Simulation summary

* orthorhombic MnGdO3: vdW-DF-cx volume 11.2 Å^3/atom; vs experiment: volume = 11.59 Å³/atom (diffraction)
* FeLa4Sb2S10 (space group Pbcm, No. 57): HSEsol formation energy -1.66 eV/atom
* orthorhombic PbCsBr3: rVV10 (remark: it relaxed far from the starting structure) volume 39.8 Å^3/atom; vs experiment: volume = 39.66 Å³/atom (293 K, diffraction)
* Al6BeO10 (space group P21/c, No. 14): vdW-DF2 cell parameter a 9.100 angstrom, cell parameter along the b axis 14.109 angstrom, unit cell dimension c 9.744 angstrom, angle β between lattice vectors a and c 90.01 °
* Heusler AlTiCo2 (space group Fm-3m, No. 225): revPBE+D3 cell parameter a 5.732 angstrom; vs experiment: a = 5.846 Å (L21 Heusler, polycrystal, X-ray Debye-Scherrer)
* pyrochlore Hf2La2O7: MS2 cell parameter a 10.728 angstrom; vs experiment: a = 10.77 Å (pyrochlore)
* CaWO4 (space group I41/a): RPBE (remark: the highest of several in any direction) longitudinal-optical (LO) phonon frequency at the Brillouin zone center 858 cm-1
* Cu2La (space group P6/mmm, No. 191): PBE0 volume 21.2 Å^3/atom; vs experiment: volume = 20.76 Å³/atom (diffraction)
* tolbachite (CuCl2): optB88-vdW cell parameter a 6.963 angstrom, cell parameter along the b axis 3.316 angstrom, unit cell dimension c 6.659 angstrom, angle β between lattice vectors a and c 121.31 °; vs experiment: a = 6.904, b = 3.3, c = 6.824 Å (298 K, powder X-ray diffraction, on the paper's own axes)
* Al2Os (space group I4/mmm, No. 139): AM05 calculated direct band gap 1.23 eV
* orthorhombic CrB: GGA-PBEsol cell parameter a 2.893 angstrom, cell parameter along the b axis 7.773 angstrom, unit cell dimension c 2.894 angstrom; vs experiment: a = 2.967, b = 7.853, c = 2.927 Å (polycrystal, X-ray diffraction, on the paper's own axes)
* K3Mo10O30 (space group C2/m): MS2 volume 14.3 Å^3/atom; vs experiment: volume = 14.08 Å³/atom (diffraction)
* hcp Sc (space group P63/mmc, No. 194): PBE0 bulk modulus B0 61 GPa; vs experiment: bulk modulus = 56.6 GPa (α, close-packed hexagonal, 300 K)
* A15 V3Ge: MS2 elastic stiffness constant C33 327 GPa, elastic stiffness constant C44 53.5 GPa, elastic stiffness constant C66 53.5 GPa; vs experiment: C44 = 69.78 GPa (single crystal, 300 K, ultrasonic pulse technique)
* EuLiPSe4 (space group Ama2, No. 40): GGA-PBE formation energy -0.91 eV/atom
* HgTlCl3 (space group Pnma, No. 62), structure relaxed with r2SCAN+rVV10: an optimally tuned hybrid with spin-orbit coupling calculated direct band gap 4.38 eV; vs experiment: band gap = 2.74 eV (single crystal, 292 K, optical absorption edge)
* In2La2BaSe7 (space group Pbam, No. 55): B3LYP formation energy -1.66 eV/atom
* IrSb3 (space group Im-3, No. 204): vdW-DF-cx cell parameter a 9.302 angstrom; vs experiment: a = 9.253 Å
* Heusler GaMnRu2: GGA-PBE formation energy -0.24 eV/atom
* alpha-SrSiO3 (space group C2/c): MS2 formation energy -3.07 eV/atom; vs experiment: formation enthalpy = -389.8 kcal/mol, or -3.381 eV/atom (298 K)
* Sn3Y5 (space group P63/mcm, No. 193): r²SCAN+rVV10, corrected for spin-orbit coupling formation energy -0.90 eV/atom; vs experiment: formation enthalpy = -582.4 kJ/mol (calorimetry)
* Cu2Sc (space group I4/mmm, No. 139): RPBE volume 15.8 Å^3/atom
* zinc-blende GaP: r²SCAN formation energy -0.52 eV/atom; vs experiment: formation enthalpy = -102.5 kJ/mol (cubic, 298 K)
* CuBaSF (space group P4/nmm, No. 129): PBE0 cell parameter a 4.113 angstrom, unit cell dimension c 9.052 angstrom; vs experiment: a = 4.123, c = 9.033 Å
* marcasite-type RuP2: LDA cell parameter a 5.077 angstrom, cell parameter along the b axis 5.839 angstrom, unit cell dimension c 2.850 angstrom; vs experiment: a = 5.117, b = 5.891, c = 2.871 Å (diffraction, on the paper's own axes)
* B3 AlSb: HSEsol high-frequency relative permittivity 9.98; vs experiment: electronic permittivity = 10.24 (zincblende, from refractive index)
* Pb2O3 (space group P21/c, No. 14), r²SCAN-relaxed geometry: DD-r²SCANH with spin-orbit coupling calculated direct band gap 2.43 eV
* ScAlO3 perovskite (space group Pnma): HSEsol cell parameter a 5.185 angstrom, cell parameter along the b axis 7.150 angstrom, unit cell dimension c 4.890 angstrom; vs experiment: a = 5.232, b = 7.205, c = 4.937 Å (283 K, diffraction, on the paper's own axes)
* MgZn2-type Al2Hf: PBE0 volume 17.2 Å^3/atom
* vysotskite (PdS): vdW-DF3-opt2 calculated VBM–CBM gap 0.00 eV; vs experiment: band gap = 1.6 eV (approximate, n-type)
* BaSm2Ti4O12 (space group Pm): PBE+D3 (remark: of the electrons alone, at long wavelengths) index of refraction 2.45, Δn 0.0775
* Fe3P (space group I-4): r²SCAN, Reuss's bound at 300 K bulk modulus B0 160 GPa; vs experiment: bulk modulus = 162.1 GPa (single crystal, 300 K, single-crystal XRD in a diamond anvil cell with neon)